Simulation summary

DyBi₂O₄Br (P4/mmm) by r2SCAN => volume 17.4 Å3/atom [observed: volume 17.17 Å³/atom (diffraction)]
ordered W₀.₅Mo₀.₅O₃ (R3m) by r2SCAN => volume 14.1 Å3/atom
SrBiF₅ (C2/c) by r2SCAN => volume 14.4 Å3/atom
Li₆PS₅I (Cc) by r2SCAN => volume 20.1 Å3/atom
Bi₃CuO₆ (Cmc2₁) by r2SCAN => volume 14.5 Å3/atom
BiSbOS₂ (P4/nmm) by r²SCAN+rVV10 => volume 20.8 Å3/atom
Sr₃SbBO₃ (P6₃/mmc) by r2SCAN => volume 21.1 Å3/atom
SrHfF₆ (P2₁/c) by r2SCAN => volume 16.0 Å3/atom [observed: volume 15.94 Å³/atom (293 K, diffraction)]
Li₂Cu₂O(SO₄)₂ (P4₂) by r2SCAN => volume 11.7 Å3/atom
VSbO₅ (C2/c) by r2SCAN => volume 14.4 Å3/atom
FeSiF₆ (P-1) by r²SCAN+U => volume 11.4 Å3/atom
Ag₆MgF₁₂ (R-3) by r2SCAN => volume 14.1 Å3/atom